First-principles data

## Mg4VN4 in P-43m, spins alternating (001) planes
GGA-PBEsol results
computed band gap: 0.0 eV

## c-hafnia
GGA-PBEsol results
volume per atom: 11 A^3/atom
lab value: volume 11.15 Å³/atom (diffraction)